Benchmark for Ni(UO2)2(AsO4)2·12H2O (P-1)

Volume: calculated: r2SCAN+U+rVV10 10.15 Å³/atom | measured: 10.63 Å³/atom (diffraction)